1. Cl₆CoRh (R-3, no. 148), at 6 GPa: DFT (PBEsol) magnetic moment per atom 0.00 μB per atom
2. CrRu₅Si₄ (P4/mmm, no. 123): DFT (PBEsol) (remark: not the ground state; doubtful) spin polarization near the Fermi level 18.18 %
3. Gd2S3-type O₃Sc₂ (Pnma, no. 62): hybrid DFT (HSE06) volume 10.4 A^3/atom; vs observed: O3Sc2 (Ia-3): volume = 11.92 Å³/atom (diffraction)
4. FHLa₂S₂ (P-6m2, no. 187): RPA@r²SCAN E_f -2.58 eV atom⁻¹
5. Bi₈Te₃ (R-3m, no. 166), -3% uniaxial strain along [0001]: GFN1-xTB (tight binding) strain energy 3.097 meV/atom, applied uniaxial stress (σ > 0 for tension) -0.993 GPa
6. CoIr₃Mn₄ (I4/mmm, no. 139): DFT-LDA volume 12.6 A^3/atom
7. W3Ru4Ti (I4/mmm): hybrid DFT (HSE06) calculated bandgap 0.00 eV
8. RhSc₅Zn₄ (P4/mmm, no. 123): DFT (r2SCAN) a-axis lattice constant 3.293 Å, c-axis length 16.70 Å, D_calc 5.401 g cm⁻³, mean nearest-neighbour distance 2.854 Å